DFT-PBEsol predicts that orthorhombic PbCs2O3 (Cmcm) has a volumetric mass density of 6.534 g/cm³, a mean NN distance of 2.380 Å, a lattice parameter along the a axis of 11.26 Å, a cell parameter along the b axis of 7.745 Å, a lattice constant c of 6.072 Å and an average first-shell bond length around the O site of 2.164 Å.

DFT-PBEsol predicts that Al4PAs2Sb (Aem2) has a volumetric mass density of 3.594 g/cm³, a mean NN distance of 2.451 Å, a lattice parameter along the a axis of 8.138 Å, a cell parameter along the b axis of 8.131 Å and a lattice constant c of 11.47 Å.

In the lab, KAs4O6Br (P6/mmm) shows a = 5.26, c = 8.97 Å (diffraction). DFT-PBE gives KAs4O6Br (P6/mmm) a volumetric mass density of 3.701 g/cm³, a mean NN distance of 2.103 Å, a lattice parameter along the a axis of 5.350 Å, a lattice constant c of 9.314 Å and an average distance from the Br site to its 24 nearest neighbors of 3.792 Å.

Experiment gives Bi2Sr4O (I4/mmm) a = 4.995 Å (single crystal, 298 K, single-crystal X-ray diffraction). DFT-PBE predicts that tetragonal Bi2Sr4O (I4/mmm) has a volumetric mass density of 5.761 g/cm³, a mean NN distance of 2.907 Å, a lattice parameter along the a axis of 5.057 Å, a lattice constant c of 17.68 Å and an average distance from the Bi site to its 9 nearest neighbors of 3.553 Å.

DFT-PBE gives tetragonal SnTiSe4 (I-4m2) a volumetric mass density of 4.641 g/cm³, a mean NN distance of 2.575 Å, a lattice parameter along the a axis of 5.250 Å, a lattice constant c of 12.53 Å and an average distance from the Se site to its 3 nearest neighbors of 2.649 Å.

DFT-PBE gives trigonal MoZr2N3 (P-3m1) a volumetric mass density of 7.750 g/cm³, a mean NN distance of 2.241 Å, a lattice parameter along the a axis of 3.220 Å, a lattice constant c of 7.644 Å and an average distance from the Mo site to its 6 nearest neighbors of 2.217 Å.

DFT-PBE gives hexagonal WS3 (P6/mmm) a volumetric mass density of 4.145 g/cm³, a mean NN distance of 2.346 Å, a lattice parameter along the a axis of 9.111 Å, a lattice constant c of 4.682 Å and an average distance from the S site to its 2 nearest neighbors of 2.348 Å.

DFT-PBEsol gives trigonal ordered CuTe0.5Se0.5 (P3m1) a volumetric mass density of 6.613 g/cm³, a mean NN distance of 2.455 Å, a lattice parameter along the a axis of 3.997 Å, a lattice constant c of 18.17 Å and an average first-shell bond length around the Te site of 2.544 Å.

DFT-PBEsol gives orthorhombic Ge2ZrHfO6 (Pmm2) a volumetric mass density of 6.203 g/cm³, a mean NN distance of 2.045 Å, a lattice parameter along the a axis of 3.992 Å, a cell parameter along the b axis of 7.986 Å, a lattice constant c of 4.291 Å and an average distance from the Hf site to its 3 nearest neighbors of 2.007 Å.

DFT-PBEsol gives rhombohedral AlBiS3 (R3c) a volumetric mass density of 5.269 g/cm³, a mean NN distance of 2.458 Å, a lattice parameter along the a axis of 6.620 Å, a lattice constant c of 16.55 Å and an average distance from the Al site to its 6 nearest neighbors of 2.437 Å.

DFT (r2SCAN) predicts that cubic AgRb2SbCl6 (Fm-3m) has a volumetric mass density of 3.407 g/cm³, a mean NN distance of 2.864 Å, a lattice parameter along the a axis of 10.61 Å and an average distance from the Ag site to its 6 nearest neighbors of 2.669 Å.

DFT-PBEsol gives cubic ScK3F6 a volumetric mass density of 2.578 g/cm³, a mean NN distance of 2.281 Å, a lattice parameter along the a axis of 8.929 Å and an average distance from the Sc site to its 6 nearest neighbors of 2.003 Å.

PBE+D3(BJ) predicts that hexagonal ordered In0.5Ga0.5Te (P-6m2) has a volumetric mass density of 5.652 g/cm³, a mean NN distance of 2.694 Å, a lattice parameter along the a axis of 4.199 Å, a lattice constant c of 16.92 Å and an average distance from the Te site to its 3 nearest neighbors of 2.774 Å.

Experiment gives SiO2 (amorphous, fused quartz) a density of 2200 kg/m³, or 2.2 g/cm³ (298 K). DFT-PBE gives tetragonal SiO2 (I41/amd) a volumetric mass density of 3.763 g/cm³, a mean NN distance of 1.773 Å, a lattice parameter along the a axis of 3.525 Å, a lattice constant c of 8.534 Å and a min. NN distance for Si of 1.773 Å.

DFT-PBEsol gives monoclinic Ta2AlLuO8 (P2) a volumetric mass density of 8.562 g/cm³, a mean NN distance of 1.935 Å, a lattice parameter along the a axis of 4.731 Å, a cell parameter along the b axis of 5.621 Å, a lattice constant c of 5.045 Å and a conventional unit-cell parameter β of 90.82 degrees.

In experiments on Ru (hcp, P63/mmc), the density is 12.36 g/cm³ (293 K, X-ray diffraction). DFT-PBE predicts that Ru (Fm-3m) has a volumetric mass density of 12.18 g/cm³, a mean NN distance of 2.691 Å, a lattice parameter along the a axis of 3.805 Å and an average distance from the Ru site to its 12 nearest neighbors of 2.691 Å.